First-principles data

Q: What does r2SCAN give for Hf5N4 in R-3m?
A: The calculated density is 13.61 g/cm³, the E_hull (compound itself excluded from the hull) is 65 meV/atom, the cohesive energy E_c is 7.34 eV/atom and the DOS(E_F) is 0.46 per eV per atom.

Task: estimate the r²SCAN+rVV10 result for KBaBiWO₆ in F4̄3m, cubic.
Answer: calculated density 7.28 g/cm³ and cohesive energy E_c 5.43 eV/atom

Q: What does G0W0 with the Bethe-Salpeter equation (from r²SCAN) give for layered perovskite Ca₃Ti₂O₇?
A: The calculated optical band gap (G0W0-BSE) is 3.95 eV, the G0W0-BSE energy of the first direct exciton is 4.01 eV and the calculated exciton binding energy included in the optical gap is 0.51 eV.
In experiments on Ca3Ti2O7 (Cmc21), the band gap is 3.94 eV (single crystal, 300 K, optical absorption).

Q: What does r²SCAN+rVV10 give for the (021) face of mullite-type Al₅O₆(BO₃) (remark: may be polar)?
A: The surface energy is 1.6 J m-2.

Q: What does r2SCAN give for ordered Co₃Ge₀.₅Si₀.₅ in P4/mmm, tetragonal?
A: The total magnetic moment per atom is 1.1 μB/atom.

Task: estimate the r2SCAN result for Na2Al2Si3O10 in C2.
Answer: stabilisation energy of the self-trapped hole relative to the delocalised hole 1.057 eV and hole polaron level above the VBM 2.66 eV

Q: What does HSE06 give for Ba₂La₂O₅ in Pnma, orthorhombic?
A: The calculated VBM–CBM gap is 3.9 eV.

Q: What does r²SCAN+rVV10 give for chromium monoarsenide (CrAs) in P6₃/mmc, hexagonal?
A: The site magnetic moment (max.) is 2.80 Bohr magnetons, the magnetic polarization J is 0.00 T, the magnitude of the spin polarization at the Fermi level is 0.00 % and the ferromagnetic stabilization energy relative to the lowest competing magnetic order is -31.8 meV per magnetic atom.
Measurements on CrAs (orthorhombic MnP-type, Pnma) find an ordered moment of 1.7 μB (powder, for Cr, neutron diffraction). Measurements on CrAs (zincblende, F-43m) find a saturation magnetisation of 0.704 T.

Task: estimate the the study of adsorption in HSE06 (starting from r²SCAN's structures) result for the (112) face of HfNb₂Mo in Immm, orthorhombic.
Answer: energy of hydrogen adsorption with the Heyd–Scuseria–Ernzerhof (HSE06) functional -1.13 eV, energy of nitrogen adsorption with the Heyd–Scuseria–Ernzerhof (HSE06) functional -2.95 eV and HSE06 adsorption energy of H relative to that of N 1.82 eV

Task: estimate the r2SCAN result for PaZnGe2 in P4/mmm.
Answer: total magnetic moment per atom 0.0 μB/atom

Task: estimate the r2SCAN result for Ni₂MnGa in I4/mmm, tetragonal.
Answer: calculated density 8.38 g/cm³, E_hull (compound itself excluded from the hull) -38 meV/atom, cohesive energy E_c 4.23 eV/atom and DOS(E_F) 0.35 per eV per atom
In experiments on Ni2MnGa (L2_1, Fm-3m), the density is 8.14 g/cm³ (powder, 295 K, X-ray density from cell with a = 5.825 A, X-ray diffraction).

Task: estimate the G0W0@r²SCAN, with the vacuum from r²SCAN result for the (111) face of YSc₃O₆ in Ia3̄, cubic.
Answer: G0W0 ionization potential 7.60 eV and depth of the G0W0 quasiparticle conduction band edge below the vacuum level 1.36 eV

Task: estimate the r²SCAN+rVV10 result for Pt₃Sb₄Se₂ in P31m, trigonal.
Answer: calculated VBM–CBM gap 0.0 eV

Task: estimate the the study of adsorption in HSE06+D4 (starting from r²SCAN+rVV10's structures) result for the (100) face of Ag₂CdGeTe₂S₂ in C2, monoclinic.
Answer: CO adsorption energy (HSE06+D4) -0.23 eV

Q: What does r²SCAN+rVV10 give for SrSiN₂ in P2₁/c, monoclinic?
A: The G-modulus is 39 GPa and the Young's modulus is 104 GPa.

Task: estimate the r2SCAN result for Fe₈Ga in R3̄, rhombohedral.
Answer: G-modulus 77 GPa and Young's modulus 199 GPa

Q: What does r²SCAN+rVV10 give for CrGeS₃ in R3̄, rhombohedral?
A: The V/N is 19 A^3/atom.

Q: What does r2SCAN give for the (0001) face of Co₂Pd₃ in R3̄m, rhombohedral?
A: The surface energy is 1.4 J m-2.

Task: estimate the r2SCAN result for La₃O₃Se in C2/m, monoclinic.
Answer: G-modulus 27 GPa and Young's modulus 72 GPa

Task: estimate the HSE06 result for ordered Cd₀.₇₅Zn₀.₂₅S in P4̄3m, cubic.
Answer: calculated lowest direct bandgap 2.33 eV and calculated E_g (with SOC) 2.31 eV

Task: estimate the r2SCAN result for the (201̄) face of Gd₂PdGe₂ in C2/m, monoclinic.
Answer: vacuum work function 3.0 eV

Task: estimate the r²SCAN+rVV10 result for the (013) face of Sc₂TeSe₂ in Fddd, orthorhombic (atoms: as cut).
Answer: semilocal IP 4.20 eV and CBM depth below vacuum (semi-local functional) 4.07 eV

Task: estimate the r²SCAN+U result for ZnCoAl₄O₈ in F4̄3m, cubic.
Answer: calculated VBM–CBM gap 4.1 eV

Task: estimate the HSE06 result for CdGe₂O₅ in P1̄, triclinic.
Answer: calculated VBM–CBM gap 3.6 eV

Task: estimate the r²SCAN+U result for lanthanum(III) molybdate (La₂Mo₃O₁₂) in C2/c, monoclinic.
Answer: total magnetic moment per atom 0.0 μB/atom

Task: estimate the r²SCAN+rVV10 result for a neutral missing Sn atom in La₃PtSn in Pnma, orthorhombic (Sn-rich).
Answer: ΔE_f 2.8 eV

Task: estimate the r2SCAN result for Ba₃Pt₂Zn₂As₄ in P3̄m1, trigonal.
Answer: heat of formation -1.0 eV/atom

Task: estimate the r²SCAN+rVV10 result for Au₃F₈ in P2₁/c, monoclinic.
Answer: G-modulus 13 GPa and Young's modulus 34 GPa

Task: estimate the r2SCAN result for Zr₁₅TaO₃₂ in I222, orthorhombic.
Answer: G-modulus 66 GPa and Young's modulus 178 GPa

Q: What does PBEsol give for tetragonal CrB in I41/amd (rich: B)?
A: The surface energy of the easiest face's energetically favored termination at the upper limit of the B chemical potential is 3.20 J m-2 and the Φ (lowest-energy face, lowest-energy termination, B-rich limit) is 5.13 eV.

Q: What does RPA on RPBE's orbitals, for r²SCAN's lowest face give for TbNi2Ge2 in I4/mmm?
A: The E_surf (RPA) is 1.43 J m-2.

Q: What does HSE06 give for BaZn₂O₃ in Immm, orthorhombic?
A: The calculated VBM–CBM gap is 3.2 eV.